{"formula": "BaAg2SiSe4", "sg": "I-42m", "case": "+1% biaxial strain in the (001) plane", "xc": "DFT-LDA", "strain energy per atom [meV per atom]": 1.443, "mean in-plane stress (negative in compression) [GPa]": 0.961}
{"formula": "Al3Ga3P2Sb4", "sg": "P3m1", "case": "uniaxial strain ∥ [11-20]: -1.5%", "xc": "DFT-LDA", "cell volume per atom [Å^3/atom]": 25.2}
{"formula": "CrRh4CuGa2", "sg": "P4/mmm", "case": "at 7.5 GPa", "xc": "DFT (PBEsol)", "average DOS within approximately ±0.4 eV of the Fermi level [states/eV per atom]": 0.640, "highest Γ-point phonon frequency of the simulation cell [cm-1]": 287.4, "maximum local spin moment [Bohr magnetons]": 2.271}
{"formula": "CdMg4O6Zn", "sg": "P-3m1", "xc": "DFT-LDA", "remark": "doubtful: it includes the strain energy of another functional's geometry", "heat of formation [eV atom⁻¹]": -2.49}
{"formula": "Li2ScSe4Y", "sg": "P2/m", "xc": "EV93", "average high-frequency dielectric constant": 6.888, "directionally averaged long-wavelength refractive index": 2.624}
{"formula": "CoRu3Pd4Si4", "sg": "I-42m", "xc": "r2SCAN+rVV10", "remark": "doubtful: the cell and its end members may not have kept one structure", "mixing enthalpy with respect to P4/nmm CoPdSi and P4/nmm RuPdSi [meV per atom]": -3.405}
{"formula": "CdF6He2Hf", "sg": "Fm-3m", "xc": "EV93", "average high-frequency dielectric constant": 2.046, "directionally averaged long-wavelength refractive index": 1.431, "Δn (n_e − n_o)": 0.000}
{"formula": "vanadium ditelluride", "sg": "R3m", "xc": "rVV10", "min. optical phonon freq. at Γ (imag. as negative) [cm-1]": 86.17}
{"formula": "Pb2GeSiS8", "sg": "C2/m", "xc": "DFT (PBEsol)", "average DOS within approximately ±0.4 eV of the Fermi level [states/eV per atom]": 0.390}
{"formula": "KNa2P", "sg": "Pmmn", "xc": "RS-DDH", "calculated energy band gap [eV]": 1.08}
{"formula": "AgRuTiY", "sg": "P4mm", "xc": "DFT (r2SCAN)", "average DOS within approximately ±0.2 eV of the Fermi level [states/eV per atom]": 0.853, "avg. Fermi velocity v_F [10⁵ m/s]": 3.041, "direction-averaged Drude plasma frequency [eV]": 3.850, "free-carrier plasma energy in the ab plane [eV]": 3.959, "orientationally averaged ρλ figure of merit [10⁻¹⁶ Ω m²]": 12.06, "basal-plane ρλ [10⁻¹⁶ Ω m²]": 11.47}
{"formula": "As4Ga2In3Sb", "sg": "R3m", "xc": "DFT (PBEsol)", "cell volume per atom [Å^3/atom]": 27.2}
{"formula": "Al3MnRh2", "sg": "P4/mmm", "case": "+2% (110) biaxial strain", "xc": "DFT (r2SCAN)", "magnetization M [Bohr magnetons per atom]": 0.46}
{"formula": "B2NbO6Rb", "sg": "R-3", "xc": "MACE-MPA-0 (machine-learned potential)", "remark": "doubtful", "G_H [GPa]": 34.61, "E_VRH [GPa]": 86.56, "elastic modulus C11 [GPa]": 235.3, "elastic modulus C12 [GPa]": 76.73, "elastic modulus C13 [GPa]": 16.09, "elastic modulus C33 [GPa]": 37.91}
{"formula": "Nb2O12Sc5", "sg": "C2/m", "case": "-1% (100) biaxial strain", "xc": "hybrid DFT (HSE06)", "average DOS within approximately ±0.4 eV of the Fermi level [states/eV per atom]": 0.046, "strain energy per atom [meV per atom]": 1.956, "mean in-plane stress (negative in compression) [GPa]": -2.816}
{"formula": "BiSb3S6", "sg": "Cm", "case": "at 1.5 GPa", "xc": "PET-OMAD-S+D3(BJ) (machine-learned potential)", "min. optical phonon freq. at Γ (imag. as negative) [cm-1]": 52.16}
{"formula": "Zr2CO", "sg": "P4/mmm", "xc": "RPA@r2SCAN", "remark": "doubtful: the cell and its end members may not have kept one structure", "mixing enthalpy with respect to Fm-3m ZrC and Fm-3m ZrO [meV per atom]": -149.4}
{"formula": "Mg2SeTe3Zn2", "sg": "R3m", "case": "uniaxial strain ∥ [11-20]: +1%", "xc": "DFT (PBEsol)", "cell volume per atom [Å^3/atom]": 28.9}
{"formula": "Fe5Ge", "sg": "P-3m1", "xc": "DFT-LDA", "cell volume per atom [Å^3/atom]": 10.8}
{"formula": "chalcopyrite CuInSe2", "sg": "I-42d", "xc": "DFT (r2SCAN)", "remark": "without LO-TO splitting", "maximum zone-center phonon frequency (no LO-TO splitting) [cm-1]": 211, "lab value": "highest zone-centre phonon = 212 cm⁻¹ (unpolarised far-infrared reflectivity)"}
{"formula": "O7Si2SrZr", "sg": "C2", "xc": "HSEsol", "calculated minimum vertical band gap [eV]": 6.511}
{"formula": "Pb2SSnTe2", "sg": "P3m1", "case": "+1.6% (0001) biaxial strain, out-of-plane dimension fixed", "xc": "DFT-LDA", "remark": "without LO-TO splitting", "maximum zone-center phonon frequency (no LO-TO splitting) [cm-1]": 173}
{"formula": "stannite Cu2CdSiTe4", "sg": "I-42m", "case": "+1.5% biaxial strain in the (001) plane, other dimensions held", "xc": "DFT (PBEsol)", "calculated minimum vertical band gap [eV]": 0.254}
{"formula": "ordered Hf0.75Ti0.25Ir", "sg": "Imm2", "case": "-1.5% (100) biaxial strain, out-of-plane dimension fixed", "xc": "SCAN", "average DOS within approximately ±0.2 eV of the Fermi level [states/eV per atom]": 0.589}